First-principles data

We ran rev-vdW-DF2 on Cu1 N3 Zr6 (space group R3̄m, no. 166) (spin-unpolarized) and found that its formation energy is -1.18 eV per atom.
We ran r²SCAN+U on K1 O6 Si2 Ti1 (space group C2/c, no. 15) and found that its volume is 11.7 Å³ per atom.
When Au1 Br2 Cl2 Tl1 (space group C2/c, no. 15) is calculated with r²SCAN+rVV10, the formation energy is -0.65 eV per atom.
We ran DFT-r2SCAN on N5 Ti4 (space group P1̄, no. 2) and found that its formation energy is -1.72 eV per atom.
We ran DFT-HSE06 on O4 Th1 Ti1 (space group I4₁/amd, no. 141) and found that its theoretical band gap is 5.56 eV.
When Hf2 Sb2 Sn2 Zr3 (space group Cmcm, no. 63) is calculated with r²SCAN+rVV10, the density is 9.41 g/cm³, the cohesive energy is 5.56 eV/atom and the states at Fermi level is 0.341 per eV per atom.
We ran DFT-PBE on B8 Fe3 Ta7 (space group P6/mmm, no. 191) and found that its size of the spin polarisation at Fermi level is 7 %.
When As1 Be1 Na1 (space group P6₃/mmc, no. 194) is calculated with HSEsol, the volume is 18.4 Å³ per atom. In experiments on it, the volume is 18.85 Å³/atom (diffraction).
We ran r²SCAN+rVV10 on Ca1 Eu1 Li4 Pb2 (space group R3̄m, no. 166) and found that its shear modulus is 27.3 GPa and its Young's modulus is 64 GPa.
When MgTi2TaN5 (space group Cm) is calculated with DFT-r2SCAN, the density is 6.29 g/cm³ and the cohesive energy is 6.22 eV/atom.
We ran r²SCAN+D4 on H3 N1 P4 (space group Cm, no. 8) and found that its formation energy is -0.05 eV per atom.
When bismuth oxyiodide (space group Cmcm, no. 63) is calculated with DFT-r2SCAN, the electronic permittivity by r2SCAN is 6.36.
When Ag2AuTl2In4 (space group I4/mmm) is calculated with DFT-r2SCAN, the magnetic moment is 0.00 μB per atom.
When Cu1 Li1 O2 (space group C2/m, no. 12) is calculated with r²SCANh, the formation energy is -1.23 eV per atom.
We ran DFT-r2SCAN on F3 O3 P1 Te1 (space group P4₁, no. 76) and found that its volume is 18.1 Å³ per atom.
We ran r²SCAN+U on Fe1 Li2 O6 Sb1 (space group R3, no. 146) (remark: the magnetic order is undecided) and found that its largest atomic moment is 2.70 μB, its magnetisation is 0.34 T and its lead of parallel spins over the best other order is 0.0 meV per magnetic atom.
When Cr2 H13 Li4 (space group P1, no. 1) is calculated with DFT-r2SCAN, the volume is 8.4 Å³ per atom.
We ran DFT-HSE06 on O6 Si1 Ti2 (space group C2, no. 5) and found that its magnetic moment is 0.00 μB per atom.
When 10H-zinc sulfide (space group P6₃mc, no. 186) is calculated with DFT-PBE, the formation energy is -0.82 eV per atom. Experimentally, ZnS (phase not stated) has a formation enthalpy of -200.8 kJ/mol, or -1.041 eV/atom (298 K).
When Al4 Ir1 Rh3 (space group Im3̄m, no. 229) is calculated with DFT-r2SCAN, the volume is 13.3 Å³ per atom.
We ran DFT-HSE06 on CeCd2F8 (space group I-42m) and found that its theoretical least direct gap is 4.34 eV.
When Ca2La7Cu2Sb9 (space group P-3) is calculated with DFT-PBE, the magnetic moment is 0.00 μB per atom.
When Al1 Ba1 F1 O4 Sr2 (space group I4/mcm, no. 140) is calculated with DFT-r2SCAN, the volume is 14.8 Å³ per atom.
We ran r²SCAN+U on Ba1 Co2 O4 (space group I4̄, no. 82) and found that its density is 4.66 g/cm³.